{"compound": "PbSi2Ge3", "space_group": "P3m1", "system": "+2.25% biaxial strain in the (0001) plane", "method": "DFT-PBE", "a-axis lattice constant [angstrom]": 4.219, "unit cell dimension c [angstrom]": 10.21, "ρ [g/cm3]": 5.077, "average nearest-neighbour interatomic distance [angstrom]": 2.492, "shortest Si–neighbor distance in the first coordination shell [angstrom]": 2.419, "longest Si bond length in the first coordination shell [angstrom]": 2.544}
{"compound": "MnFeCoNi", "space_group": "Cmmm", "system": "at 1.5 GPa", "method": "DFT (LDA)", "a-axis lattice constant [angstrom]": 6.959, "b-axis lattice constant [angstrom]": 9.529, "unit cell dimension c [angstrom]": 2.374, "ρ [g/cm3]": 9.639, "average nearest-neighbour interatomic distance [angstrom]": 2.360, "average Co-site bond length (12 nearest neighbors) [angstrom]": 2.400}
{"compound": "MnAl3BC2", "space_group": "P63/mmc", "method": "DFT-PBE", "a-axis lattice constant [angstrom]": 3.381, "unit cell dimension c [angstrom]": 16.07}
{"compound": "B2 TiRu", "method": "DFT-PBEsol", "a-axis lattice constant [angstrom]": 3.047, "ρ [g/cm3]": 8.746, "average nearest-neighbour interatomic distance [angstrom]": 2.638, "experiment": "a = 3.067 Å (B2)"}
{"compound": "GeSi2", "space_group": "P3m1", "method": "DFT-PBEsol", "a-axis lattice constant [angstrom]": 3.893, "unit cell dimension c [angstrom]": 9.527, "ρ [g/cm3]": 3.421, "average nearest-neighbour interatomic distance [angstrom]": 2.373, "shortest Si–neighbor distance in the first coordination shell [angstrom]": 2.349, "longest Si bond length in the first coordination shell [angstrom]": 2.404}
{"compound": "CrTa2VO8", "space_group": "Cmmm", "method": "PBE+U", "a-axis lattice constant [angstrom]": 6.579, "b-axis lattice constant [angstrom]": 6.714, "unit cell dimension c [angstrom]": 6.200}
{"compound": "HfTi3Si2Ge2", "space_group": "Pm", "method": "DFT-PBEsol", "a-axis lattice constant [angstrom]": 5.101, "b-axis lattice constant [angstrom]": 3.706, "unit cell dimension c [angstrom]": 6.647, "ρ [g/cm3]": 6.920, "average nearest-neighbour interatomic distance [angstrom]": 2.540, "β angle of the conventional unit cell [deg]": 90.39}
{"compound": "MgMnOSe", "space_group": "Pm", "system": "+2% biaxial strain in the (010) plane", "method": "DFT-PBE", "a-axis lattice constant [angstrom]": 6.396, "b-axis lattice constant [angstrom]": 3.283, "unit cell dimension c [angstrom]": 6.599, "ρ [g/cm3]": 4.569, "average nearest-neighbour interatomic distance [angstrom]": 2.285, "shortest Mg–neighbor distance in the first coordination shell [angstrom]": 2.167}
{"compound": "titanium nickel phosphide Ti3Ni5P4", "space_group": "Pm", "method": "DFT-PBE", "a-axis lattice constant [angstrom]": 5.944, "b-axis lattice constant [angstrom]": 3.575, "unit cell dimension c [angstrom]": 6.881, "β angle of the conventional unit cell [deg]": 90.50}
{"compound": "CsAsF6", "space_group": "R-3", "method": "DFT-PBE", "remark": "doubtful", "a-axis lattice constant [angstrom]": 5.866, "unit cell dimension c [angstrom]": 15.90, "experiment": "a = 7.723 Å (single crystal, single-crystal X-ray diffraction)"}
{"compound": "ordered Cd0.2Hg0.4Zn0.4S", "space_group": "Imm2", "method": "DFT-r2SCAN", "a-axis lattice constant [angstrom]": 4.002, "b-axis lattice constant [angstrom]": 20.35, "unit cell dimension c [angstrom]": 5.673, "ρ [g/cm3]": 5.783, "average nearest-neighbour interatomic distance [angstrom]": 2.415}
{"compound": "ordered InTe0.25Se0.375S0.375", "space_group": "P3m1", "method": "PBE+D3(BJ)", "a-axis lattice constant [angstrom]": 4.042, "unit cell dimension c [angstrom]": 32.95, "ρ [g/cm3]": 5.369, "average nearest-neighbour interatomic distance [angstrom]": 2.658}
{"compound": "beta-Si3N4", "space_group": "P63/m", "system": "at 3 GPa", "method": "DFT-PBEsol", "a-axis lattice constant [angstrom]": 7.616, "unit cell dimension c [angstrom]": 2.908, "ρ [g/cm3]": 3.189, "average nearest-neighbour interatomic distance [angstrom]": 1.735, "shortest N–neighbor distance in the first coordination shell [angstrom]": 1.732, "longest N bond length in the first coordination shell [angstrom]": 1.740, "experiment": "Si3N4 (P63/m) at ambient pressure: density = 3.2 g/cm³ (ceramic, hot-pressed, >95% Si3N4); Si3N4 (β, P63/m) at ambient pressure: a = 7.595 Å"}
{"compound": "Co2PdNi4 intermetallic", "space_group": "R-3m", "method": "DFT-PBE", "a-axis lattice constant [angstrom]": 2.554, "unit cell dimension c [angstrom]": 43.34, "ρ [g/cm3]": 9.338, "average nearest-neighbour interatomic distance [angstrom]": 2.482, "shortest Co–neighbor distance in the first coordination shell [angstrom]": 2.462, "longest Co bond length in the first coordination shell [angstrom]": 2.674}
{"compound": "Pb2CGe", "space_group": "P3m1", "system": "at 1 GPa", "method": "rev-vdW-DF2", "a-axis lattice constant [angstrom]": 3.596, "unit cell dimension c [angstrom]": 25.35, "ρ [g/cm3]": 8.755, "average nearest-neighbour interatomic distance [angstrom]": 2.559, "shortest Ge–neighbor distance in the first coordination shell [angstrom]": 2.819, "longest Ge bond length in the first coordination shell [angstrom]": 3.220}
{"compound": "Ti3Ni3GeSi2", "space_group": "P-62m", "system": "at 12 GPa", "method": "DFT-PBEsol", "a-axis lattice constant [angstrom]": 5.956, "unit cell dimension c [angstrom]": 3.618, "ρ [g/cm3]": 6.699, "average nearest-neighbour interatomic distance [angstrom]": 2.364}
{"compound": "PtAuCu2Zn4", "space_group": "Pmmm", "method": "DFT-PBEsol", "remark": "doubtful", "a-axis lattice constant [angstrom]": 3.520}
{"compound": "B1 NaBr", "method": "DFT-PBEsol", "a-axis lattice constant [angstrom]": 5.916, "ρ [g/cm3]": 3.301, "average nearest-neighbour interatomic distance [angstrom]": 2.958, "closest interatomic contact involving sodium [angstrom]": 2.958, "experiment": "a = 5.96 Å (rock-salt (B1), 298 K), density = 3.2 g/cm³ (single crystal, 293 K)"}
{"compound": "ordered Sn0.5Ge0.5Te", "space_group": "Pm", "system": "+2% biaxial strain in the (001) plane", "method": "DFT-PBE", "a-axis lattice constant [angstrom]": 4.621, "b-axis lattice constant [angstrom]": 4.451, "unit cell dimension c [angstrom]": 6.306, "ρ [g/cm3]": 5.728, "average nearest-neighbour interatomic distance [angstrom]": 2.907, "shortest Ge–neighbor distance in the first coordination shell [angstrom]": 2.835}
{"compound": "Ba2Sr2Sn3Si5", "space_group": "Cm", "system": "-2% biaxial strain in the (001) plane", "method": "DFT-r2SCAN", "a-axis lattice constant [angstrom]": 12.84, "b-axis lattice constant [angstrom]": 4.178, "unit cell dimension c [angstrom]": 13.37, "ρ [g/cm3]": 4.721, "average nearest-neighbour interatomic distance [angstrom]": 2.756, "shortest Ba–neighbor distance in the first coordination shell [angstrom]": 3.139}
{"compound": "PdAuSn6Bi2 intermetallic", "space_group": "P2", "system": "+1.2% biaxial strain in the (100) plane", "method": "DFT-PBEsol", "a-axis lattice constant [angstrom]": 6.526, "b-axis lattice constant [angstrom]": 6.637, "unit cell dimension c [angstrom]": 6.765, "ρ [g/cm3]": 9.329, "average nearest-neighbour interatomic distance [angstrom]": 2.832, "shortest Pd–neighbor distance in the first coordination shell [angstrom]": 2.778}
{"compound": "magnesium aluminum nitride Mg3Al2N4", "space_group": "C2/c", "system": "+1.2% uniaxial strain along [100]", "method": "DFT-r2SCAN", "a-axis lattice constant [angstrom]": 9.983, "b-axis lattice constant [angstrom]": 7.198, "unit cell dimension c [angstrom]": 5.432, "ρ [g/cm3]": 3.112, "average nearest-neighbour interatomic distance [angstrom]": 1.970, "shortest Mg–neighbor distance in the first coordination shell [angstrom]": 2.130, "experiment": "unstrained Mg3Al2N4 (hexagonal): density = 3.05 g/cm³"}
{"compound": "KLaSn2O6", "space_group": "I-42m", "method": "DFT-PBEsol", "a-axis lattice constant [angstrom]": 5.657, "unit cell dimension c [angstrom]": 8.274, "ρ [g/cm3]": 6.413, "average nearest-neighbour interatomic distance [angstrom]": 2.166}
{"compound": "Ru3Pd2Ge2Si3", "space_group": "Cmmm", "system": "at 1.5 GPa", "method": "DFT-r2SCAN", "a-axis lattice constant [angstrom]": 4.228, "b-axis lattice constant [angstrom]": 21.36, "unit cell dimension c [angstrom]": 2.969, "ρ [g/cm3]": 9.233, "average nearest-neighbour interatomic distance [angstrom]": 2.565, "shortest Si–neighbor distance in the first coordination shell [angstrom]": 2.560}
{"compound": "barium niobium oxide Ba4Nb2O9", "space_group": "P63/m", "method": "DFT-PBEsol", "a-axis lattice constant [angstrom]": 6.053, "unit cell dimension c [angstrom]": 16.52, "ρ [g/cm3]": 5.571, "average nearest-neighbour interatomic distance [angstrom]": 2.148, "shortest O–neighbor distance in the first coordination shell [angstrom]": 1.886, "longest O bond length in the first coordination shell [angstrom]": 2.157}
{"compound": "Ag2In intermetallic", "space_group": "Cm", "method": "DFT-r2SCAN", "a-axis lattice constant [angstrom]": 14.46, "b-axis lattice constant [angstrom]": 3.152, "unit cell dimension c [angstrom]": 5.034, "ρ [g/cm3]": 9.608, "average nearest-neighbour interatomic distance [angstrom]": 2.916, "β angle of the conventional unit cell [deg]": 95.26}
{"compound": "potassium bismuth hafnium oxide KBiHf2O6", "space_group": "Fm-3m", "method": "DFT-r2SCAN", "a-axis lattice constant [angstrom]": 8.212, "ρ [g/cm3]": 8.407, "average nearest-neighbour interatomic distance [angstrom]": 2.223}
{"compound": "TiWO5", "space_group": "I4mm", "method": "DFT-PBE", "a-axis lattice constant [angstrom]": 5.175, "unit cell dimension c [angstrom]": 9.290, "ρ [g/cm3]": 4.160, "average nearest-neighbour interatomic distance [angstrom]": 1.861}
{"compound": "Hg2ZnTe3", "space_group": "Imm2", "method": "DFT-PBE", "a-axis lattice constant [angstrom]": 4.589, "b-axis lattice constant [angstrom]": 13.76, "unit cell dimension c [angstrom]": 6.505, "ρ [g/cm3]": 6.866, "average nearest-neighbour interatomic distance [angstrom]": 2.748, "shortest Te–neighbor distance in the first coordination shell [angstrom]": 2.677}
{"compound": "magnesium lanthanum lutetium oxide MgLaLuO4", "space_group": "I4mm", "system": "at 6 GPa", "method": "DFT-r2SCAN", "a-axis lattice constant [angstrom]": 3.765, "unit cell dimension c [angstrom]": 11.95, "ρ [g/cm3]": 7.880, "average nearest-neighbour interatomic distance [angstrom]": 2.038, "shortest O–neighbor distance in the first coordination shell [angstrom]": 1.883, "longest O bond length in the first coordination shell [angstrom]": 2.273}
{"compound": "cubic Laves phase LaAl2", "space_group": "Fd-3m", "method": "DFT-r2SCAN", "a-axis lattice constant [angstrom]": 8.125, "ρ [g/cm3]": 4.777, "average nearest-neighbour interatomic distance [angstrom]": 3.038, "experiment": "a = 8.149 Å (powder XRD), density = 4.74 g/cm³ (X-ray density)"}
{"compound": "smithsonite (ZnCO3)", "space_group": "R-3c", "method": "DFT-PBE", "a-axis lattice constant [angstrom]": 4.709, "unit cell dimension c [angstrom]": 15.24, "ρ [g/cm3]": 4.268, "average nearest-neighbour interatomic distance [angstrom]": 1.465, "shortest Zn–neighbor distance in the first coordination shell [angstrom]": 2.141, "longest Zn bond length in the first coordination shell [angstrom]": 2.141, "experiment": "a = 4.653, c = 15.026 Å (smithsonite), density = 4.4 g/cm³ (298 K)"}